Nb3Sb [Pm-3n, cubic] / WC / volume 18 Å³ per atom; vs expt.: volume 18.19 Å³/atom (diffraction)
tetragonal TiPbO3 [P4mm, tetragonal] / PET-OMat-S (machine-learned potential) (remark: doubtful: it relaxed to a cell whose proportions differ from the given one's by over 8%) / volume 14 Å³ per atom; vs expt.: volume 12.68 Å³/atom (298 K, diffraction)
face-centered cubic Ti / PBEsol / theoretical density 4.762 g cm⁻³ / nearest-neighbor distance averaged over all atoms 2.869 Å / lattice parameter a 4.057 Å / mean separation ⟨d⟩ between titanium and its 12 closest neighbors 2.869 Å; vs expt.: Ti (P63/mmc): density 4.5 g/cm³ (298 K); Ti (fcc, Fm-3m): a = 4.02 Å (film, nanostructure, nanocrystalline, initial growth stage, ion-beam sputtered)
CaCN2 [R-3m, rhombohedral], pressurized to 10 GPa / HSE06@PBE / theoretical minimum direct band gap 5.630 eV
RuMoTi2 [P4/mmm, tetragonal] / PET-MAD-S 1.6 (machine-learned potential) / bulk modulus B 167 GPa
B6P [R-3m, rhombohedral] / WC / electron band mass 0.37 m_e
ordered ZnS0.5Te0.5 [P-4m2, tetragonal], +3% biaxial strain parallel to (001) / LAK / volume 26 Å³ per atom
W3Rb [Fm-3m, cubic] / r2SCAN (remark: doubtful: it includes the strain energy of another functional's geometry) / E_form 2.1 eV per atom
NiAs-type ScTe [P63/mmc, hexagonal], under uniaxial strain of -1.2% in the [0001] direction / MACE-MPA-0 (machine-learned potential) / wavenumber of the lowest-lying optical phonon at the Brillouin zone centre (negative if imaginary) 112.6 cm⁻¹
ordered Cs0.25Li0.75F [Pm-3m, cubic] / optB88-vdW / electron band mass 0.62 m_e
ZnGeN2 [R3m, rhombohedral] / PBEsol / volume 11 Å³ per atom; vs expt.: ZnGeN2 (Pna21): volume 11.40 Å³/atom (diffraction)
α-GeTe, +3% biaxial strain parallel to (11-20) / PBEsol (remark: without LO-TO splitting) / highest Γ-point phonon frequency 134 cm⁻¹; vs expt.: unstrained GeTe (rhombohedral, R3m): highest zone-centre phonon 122 cm⁻¹ (A1 mode, Raman)